Computed values

At the r2SCAN level, KO₆Sr₃U (R3̄c, rhombohedral) shows an average volume per atom of 16.6 Å3/atom.
At the r²SCAN+rVV10 level, CdSb8As (R3m) shows a flat-surface absorptance averaged over the solar spectrum of 25 %, a negative of the ratio of the real to the imaginary part of the permittivity at 633 nm of 0.75, an optical reflectivity at a wavelength of 633 nm of 78 %, a visible light transmission (VLT) at 10 nm film thickness of 12 %, a polarised reflectance contrast ΔR at 633 nm of 1 points and a mean imaginary relative permittivity ε″ due to interband transitions in the 800–2500 nm range of 84.3.
According to Boltzmann equation in PBEsol, Sr2UN3Br (P-6m2) (temperature: 300) has an average lattice thermal conductivity at 300 K from the Boltzmann transport equation (PBEsol) of 4.57 W m-1 K-1, a lattice thermal conductivity along the least conductive direction at 300 K (BTE, PBEsol) of 1.81 W m-1 K-1, a max/min anisotropy ratio of κ_lat at 300 K from Boltzmann transport calculations using the PBEsol functional of 3.28, a PBEsol-BTE average phonon linewidth normalized by frequency at 300 K of 1.8 % and a fraction of lattice thermal conductivity due to wave-like tunneling at 300 K from the Boltzmann transport equation with PBEsol of 2 %.
According to r²SCAN+rVV10, K2Na(BF4)3 (C2) has a density of 2.24 g/cm3, an E_hull (compound itself excluded from the hull) of 44 meV per atom and a cohesion energy of 5.02 eV atom⁻¹.
According to HSE06, Br₅Cs₃HK (P4mm, tetragonal) has a calculated Eg of 5.49 eV.
At the r²SCAN+rVV10 level, Br₂NbO (C2, monoclinic) shows a Fröhlich electron–LO-phonon coupling constant α for the conduction band of 1.94, an electron Fröhlich polaron binding energy E_pol of 90.4 meV, a mean LO-phonon energy ELO of 49 meV and a zero-frequency permittivity ε(0) used in polaron modelling of 13.2.
At the HSE06 level, tellurite (O₂Te) shows a calculated Eg of 3.33 eV. Experiment gives it an optical gap of 3.7 eV (optical absorption).
According to r2SCAN, BiLiO₂ (C2/c, monoclinic) has a maximum eigenvalue of the hole effective-mass tensor of 4.56 m0, a vertical energy spacing from the valence band edge to the next band below of 0.18 eV, a minimum interband spacing to the next-higher band over near-edge electron states of 0.01 eV, a minimum splitting between the top two valence bands near the VBM of 0.00 eV, a magnitude of the exchange splitting of the conduction band edge of 0.00 eV and a splitting between the spin-up and spin-down valence band maxima of 0.00 eV.
At the r²SCAN+rVV10 level, Cs₇RbS₁₀Te₂ (P1, triclinic) shows a ΔHf of -1.03 eV atom⁻¹.
At the r2SCAN level, BaFNaTe (P4/nmm, tetragonal) shows a ΔHf of -2.52 eV atom⁻¹.
According to r²SCAN+U+rVV10, Br₆Cs₂MnV (Fm3̄m, cubic) has a minimum splitting between the top two valence bands near the VBM of 0.00 eV, a hole effective mass in the lightest direction of 4.03 m0, a maximum eigenvalue of the hole effective-mass tensor of 4.03 m0 and a vertical energy spacing from the valence band edge to the next band below of 0.00 eV.
According to r²SCAN+rVV10, KHCO₃ (P2₁/c, monoclinic) has a ΔHf of -1.66 eV atom⁻¹. In the lab, it shows a formation enthalpy of -229.3 kcal/mol (298 K).
According to PBE0, LiGeON (Pca21) has a calculated Eg of 5.84 eV.
At the r2SCAN level, BrOSc (P4/nmm, tetragonal) shows a high-frequency dielectric constant ε∞ of 4.26, a min. optical phonon freq. (Γ point) of 43 cm^-1, a maximum phonon frequency ω_max at Γ (with NAC) of 650 cm^-1 and an average polar-mode frequency ⟨ω⟩ of 53 cm^-1.
At the r²SCAN+rVV10 level, Cs₂HfO₃ (Cmcm, orthorhombic) shows a magnetic moment of 0.00 μ_B/atom.
According to r2SCAN, GeN₄Na₂W (Pc, monoclinic) has a density of 5.21 g/cm3 and a cohesion energy of 4.69 eV atom⁻¹.
According to r2SCAN, AlO₄W (C2/m, monoclinic) has a high-frequency dielectric constant ε∞ of 5.28, a min. optical phonon freq. (Γ point) of 158 cm^-1 and a maximum phonon frequency ω_max at Γ (with NAC) of 898 cm^-1.
At the r2SCAN level, Mn₃Si₂V₂ (Immm, orthorhombic) (spin-paired calculation) shows a density of 6.28 g/cm3, a cohesion energy of 4.20 eV atom⁻¹ and a DOS at the Fermi level of 0.802 per eV per atom.
At the HSE06 level, LiCa3NbN4 (C2/c) shows a calculated Eg^dir of 2.35 eV.
According to r²SCAN with spin-orbit coupling, Pb3InS3Br (P3m1) has an Eg (r2SCAN+SOC) of 0.30 eV.
According to r²SCAN, for the best-conducting or the mean polarisation, Ag₁₂Al₂Cd₃Mg₃ (R3, rhombohedral) has a lowest plasmon energy for the electric field along the most conductive direction or averaged over directions of 7.71 eV.
At the AMSET in r²SCAN with spin-orbit coupling level, pyrite-type MgSe₂ (Pa3̄, cubic) (temperature: 300, carriers: holes, doping: 19) shows a p-type carrier mobility at 300 K computed with AMSET of 30 cm²/Vs, an AMSET thermopower at 300 K for 10¹⁹ cm⁻³ hole doping of 438 uV/K and a peak thermoelectric power factor (PF) for holes calculated with AMSET at 300 K of 54.5 μW/(cm K²).
At the r2SCAN level, LiSn₂ (P4/mmm, tetragonal) shows a calculated Eg of 0.00 eV.
According to r2SCAN, O₄TiZr (Pca2₁, orthorhombic) has an average volume per atom of 10.9 Å3/atom.